| compound | space group | case | expt. | functional | remark | result |
|---|---|---|---|---|---|---|
| Ca5Al2 | Ibam | - | - | DFT (r2SCAN) | - | formation energy -0.2 eV per atom |
| Y2Te2Se | R-3m | - | - | HSE06+D3 | - | calculated minimum vertical gap between the valence and conduction bands 1.72 eV; calculated band-gap energy (incl. SOC) 0.82 eV; density ρ 5.71 g cm⁻³; energy above the convex hull of competing phases 137 meV per atom |
| wurtzite GaN | P63mc | - | density 6.1 g/cm³ (298 K), cohesive energy 4.48 eV per atom (wurtzite) | DFT (r2SCAN) | - | density ρ 6.11 g cm⁻³; energy above the convex hull of competing phases -646 meV per atom; cohesive energy of the solid 4.47 eV per atom |
| FeAs3 | C2/c | - | - | DFT (r2SCAN) | - | formation energy -0.1 eV per atom |
| LuScTi4Ni8Pd10 | P4/mmm | (101) surface, no spin | - | DFT (r2SCAN) | - | γ_surf 2.1 J m⁻² |
| (AsH3)(H2S)7(As4S4)4 | P1 | - | - | r2SCAN+rVV10 | - | bulk modulus 10 GPa |
| TaPt2 | Cmcm | (110) surface | - | DFT (r2SCAN) | - | γ_surf 2.3 J m⁻² |
| ThTi2O6 | C2/m | - | density 6.13 g/cm³ (synthetic, calcined hydroxides, X-ray diffraction) | DFT (r2SCAN) | - | density ρ 6.07 g cm⁻³; energy above the convex hull of competing phases 0 meV per atom; cohesive energy of the solid 7.21 eV per atom |
| UHf3C4 | Pm-3m | - | - | DFT (r2SCAN) | - | density ρ 12.87 g cm⁻³; energy above the convex hull of competing phases 63 meV per atom; cohesive energy of the solid 7.69 eV per atom; DOS at E_F 0.65 per eV per atom |
| ZnAlPS | P3m1 | Cu on Zn's site | - | the study of a defect in HSE06 (with r2SCAN's lattice and size correction) | - | HSE06 defect acceptor level above the VBM 0.60 eV; HSE06 trap depth of the deepest defect level, relative to the nearest band edge 0.60 eV |
| LiCo2Ni6Ga9As2 | P2/m | (001) surface, no spin | - | DFT (PBEsol) | - | γ_surf 1.3 J m⁻² |
| Zn2AlPN4 | Pmn21 | - | - | hybrid DFT (HSE06) | - | mean atomic volume 10 Å³/atom |
| Ta2WMo2O14 | P1 | (001)-oriented surface | - | r2SCAN+rVV10 | - | electron affinity at the semilocal level 6.13 eV; ionization energy (IE) calculated with a semilocal XC functional 9.04 eV |
| Ca2LaRh2O7 | Cmc21 | - | - | r2SCAN+rVV10 | - | density ρ 5.98 g cm⁻³; energy above the convex hull of competing phases 25 meV per atom; cohesive energy of the solid 5.72 eV per atom; DOS at E_F 0.38 per eV per atom |
| AlSiTe3 | P-31m | - | - | r2SCAN+rVV10 | - | density ρ 4.97 g cm⁻³; energy above the convex hull of competing phases -14 meV per atom; cohesive energy of the solid 3.52 eV per atom |
| SrAl2O4 | Pnma | (111)-oriented surface | - | DFT (r2SCAN) | may be polar | γ_surf 2.1 J m⁻² |
| SrCu2Si | P63/mmc | (11-24)-oriented surface | - | DFT (r2SCAN) | - | γ_surf 1.0 J m⁻² |
| Ba3SrTe2Se2 | Pm | - | - | hybrid DFT (HSE06) | - | calculated minimum vertical gap between the valence and conduction bands 2.39 eV; calculated band-gap energy (incl. SOC) 2.13 eV |
| NaYZn(SO4)3 | R3c | - | - | an estimate of Ce³⁺'s light (PBEsol ΔSCF and a learned potential's force constants, scaled to measurement) | - | est. Ce(III) 5d-to-4f transition energy in emission 3.59 eV |
| Ca5Si4B30 | Pmma | pH: 7 | - | a Pourbaix diagram (r2SCAN, with tabulated energies of ions and oxides) | - | ΔG_pbx (pH 7, 1.23 V) 6.68 eV per atom; fraction of non-O, non-H atoms dissolved or released as gas at pH 7 and 1.23 V 100 %; PBR based on oxygen-containing solid products (pH 7, 1.23 V) 0.0 |
| MnIn22SiAs8Se24 | Cm | - | - | r2SCAN+rVV10 | the magnetic order is undecided | largest site-resolved magnetic moment 4.26 μ_B; magnetization 0.04 T; magnetic energy difference ΔE = E_other − E_FM (lowest-energy other order) -1 meV per magnetic atom |
| Ca2Y2O5 | P63mc | - | - | r2SCAN+rVV10 | - | shear modulus 54 GPa; Young modulus 142 GPa |
| Pt4Ag6F | P2/m | - | - | DFT (PBEsol) | - | mean atomic volume 16 Å³/atom |
| Cs2PtBr2Cl4 | I4/mmm | - | - | HSEsol | - | magnetization M 0.0 μB/atom |